copper(I) selenide (P-3m1, no. 164) | r²SCAN | V/N 15.6 Å3/atom; vs measured: Cu2Se (F-43m): volume = 16.60 Å³/atom (diffraction)
MnPt2Cd (P4/mmm) | LDA | V/N 14.8 Å3/atom